Computed values

formula & case & experimental value & method & mean atomic volume [Å³/atom] \\
\hline
14H-SiC & -1.6% uniaxial strain along [1-100] & unstrained SiC (P3m1): volume 10.35 Å³/atom (diffraction) & GGA-PBEsol & 10.2 \\